First-principles data

crystal, space group, case, expt., functional, remark, result
O3 Sn1 Zr1, "Pm-3m, cubic", -, -, LAK, -, calculated band gap 2.3 eV
Se, "P3_121, trigonal", biaxially strained by +1.5% in the (0001) plane, "unstrained Se (trigonal, P3121): hole mass = 1.4 m_e (density-of-states)", PBEsol+D3(BJ), doubtful: the gap is so narrow that the bands may be inverted, orientationally averaged effective hole mass (harmonic average) 0.138 mₑ
Cd1 La4 O1 S6, "P6_3mc, hexagonal", -, -, PET-OMat-S (machine-learned potential), -, VRH shear modulus G 27.86 GPa; Hill Young's modulus EH 73.43 GPa; C11 103.8 GPa; C12 52.94 GPa; C13 40.51 GPa; C33 129.6 GPa
Cu3 Se2, "Cmm2, orthorhombic", "-3.6% equibiaxial strain in (001), other strain components zero", -, vdW-DF-C09, -, average DOS within approximately ±0.2 eV of the Fermi level 0.764 states/eV per atom; strain-induced change in total energy 23.19 meV per atom; mean in-plane stress (negative in compression) -6.606 GPa
Cd1 Hg1 S4 Zn2, "P3m1, trigonal", biaxially strained by +2.4% in the (0001) plane, -, Stillinger-Weber (force field), without LO-TO splitting, highest-frequency Γ mode without LO–TO splitting 444 cm-1
Ge2 Sb1 Sc1 Te5, "P3m1, trigonal", -, -, GLLB-SC, -, conduction-band effective mass 0.58 mₑ
B1 Fe1, "Pnma, orthorhombic", "uniaxially strained by +1% along [001], zero transverse strain", "unstrained B1 Fe1 (Pnma): ordered moment = 1.1 μB (for Fe, 4 K, magnetisation)", PBEsol, -, average DOS within approximately ±0.2 eV of the Fermi level 0.806 states/eV per atom; spin polarization around the Fermi energy -76.78 %; largest atomic spin magnetic moment 1.169 μB; strain-induced change in total energy 1.346 meV per atom; axial stress under uniaxial loading (tensile positive) 5.333 GPa
Hf1 N4 Ti1 Zr2, "Imm2, orthorhombic", -, -, vdW-DF2, doubtful: it includes the strain energy of another functional's geometry, ΔEf -1.8 eV per atom
Al1 Bi1 Sb2 Te6, "R3m, rhombohedral", biaxially strained by +0.8% in the (0001) plane, -, r²SCAN+D3(BJ), -, a 4.258 Å; unit-cell parameter c 61.22 Å; ρ 6.453 g/cm³; ⟨dNN⟩ 2.975 Å; shortest Al–neighbor distance in the first coordination shell 2.784 Å; longest Al–X distance (X = first-shell neighbor) 3.002 Å
Bi1 Ge2 Sb1 Te5, "R3m, rhombohedral", biaxially strained by -1.6% in the (0001) plane, -, LDA, -, volume 29 Å³/atom
Ni2 Pd1 Si4 Zr1, "Pm, monoclinic", biaxially strained by +1.5% in the (001) plane, -, PBE, -, average DOS within approximately ±0.4 eV of the Fermi level 0.430 states/eV per atom
tetragonal LaNbO4, -, -, "LaNbO4 (monoclinic fergusonite, C2/c): band gap = 4.35 eV (powder, UV-vis diffuse reflectance)", r²SCANh, -, calculated smallest direct gap 5.565 eV
Mo6O, P-31m, -, -, WC, -, average DOS within approximately ±0.2 eV of the Fermi level 0.897 states/eV per atom
O6 Rb1 Sc1 Ti2, "I-42m, tetragonal", -, -, r2SCAN, -, orientationally averaged effective hole mass (harmonic average) 1.114 mₑ
AlB2-type ErSi2, -, biaxially strained by -3% in the (0001) plane, -, PBEsol, -, spin polarization around the Fermi energy -84.39 %; largest atomic spin magnetic moment 2.387 μB; mean in-plane stress (negative in compression) -7.918 GPa
InGa3Sb4, R3m, on the lattice of InAl3Sb4, -, PBE, -, ⟨dNN⟩ 2.711 Å; average Ga-site bond length (4 nearest neighbors) 2.714 Å
cubic BaTiO3, -, biaxially strained by -1.6% in the (001) plane, -, revPBE, -, strain-induced change in total energy 6.257 meV per atom; mean in-plane stress (negative in compression) -5.030 GPa
Ga4 Hg1 S8 Zn1, "C2, monoclinic", -, -, PET-OMAD-S (machine-learned potential), -, ΔEf -0.7 eV per atom
CuAu-ordered Al0.5Ga0.5N, -, -, -, PBE0, -, calculated smallest direct gap 4.630 eV
ordered Si0.5Ge0.5, "P3m1, trigonal", 2 GPa, "Si0.5Ge0.5 (diamond-type random alloy, Fd-3m): highest zone-centre phonon = 490 cm⁻¹ (film, 300 K, Raman scattering)", PBEsol, without LO-TO splitting, highest-frequency Γ mode without LO–TO splitting 492 cm-1
P2 Pb1 Si1, "P3m1, trigonal", -, -, SevenNet-l3i5+D3(BJ) (machine-learned potential), -, wavenumber of the lowest-lying optical phonon at the Brillouin zone centre (negative if imaginary) 37.24 cm-1
F8 Ge1 Pb1, "C2/m, monoclinic", -, -, PET-MAD-S 1.6+D3(BJ) (machine-learned potential), -, wavenumber of the lowest-lying optical phonon at the Brillouin zone centre (negative if imaginary) -263.2 cm-1
Se4 Sn1 Zr1, "P-3m1, trigonal", "+2.4% equibiaxial strain in (0001), other strain components zero", -, PBE+D3(BJ), -, strain-induced change in total energy 10.87 meV per atom; mean in-plane stress (negative in compression) 2.947 GPa
Mn6 Sc1 Sn6, "P6/mmm, hexagonal", -, "ordered moment = 2.15 μB (for Mn, roughly, at 2 K, by neutron diffraction)", r2SCAN, -, average DOS within approximately ±0.4 eV of the Fermi level 0.695 states/eV per atom; spin polarization around the Fermi energy -29.27 %; largest atomic spin magnetic moment 3.155 μB
Al1 Ga1 O6 Sc2, "R3, rhombohedral", -, -, MS2, -, conduction-band effective mass 2.50 mₑ
YB12, Fm-3m, -, -, PBE, doubtful: it includes the strain energy of another functional's geometry, ΔEf -0.3 eV per atom
beta-Cr2N, P-31m, -, "formation enthalpy = -131.8 kJ/mol, or -0.4553 eV/atom (298.15 K)", PBEsol, -, ΔEf -0.6 eV per atom
Bi3SbTe6, -, "sheet, -2.4% biaxial strain in its plane", -, HSE06, "doubtful: the step to a band edge, which was taken from another method's bands, may not hold here", ionisation energy 5.2 eV
ordered AlAs0.5Sb0.5, "P3m1, trigonal", -, -, PBE+D3(BJ), -, shear sound speed (polycrystalline) 2.899 km/s; Debye temperature from elastic constants 324.1 K
Bi2 Cu1 In1 Se5, "P3m1, trigonal", -, -, PET-OMAD-S (machine-learned potential), doubtful: it includes the strain energy of another functional's geometry, ΔEf -0.3 eV per atom
Ge4 Pd1 Pt3, "Pm, monoclinic", "ε_[010] = +2%, uniaxial", -, r2SCAN, -, average DOS within approximately ±0.2 eV of the Fermi level 0.250 states/eV per atom; strain-induced change in total energy 2.504 meV per atom; axial stress under uniaxial loading (tensile positive) 2.524 GPa
Al1 Cu1 Li6, "P-6m2, hexagonal", -, -, r2SCAN, -, average DOS within approximately ±0.2 eV of the Fermi level 0.359 states/eV per atom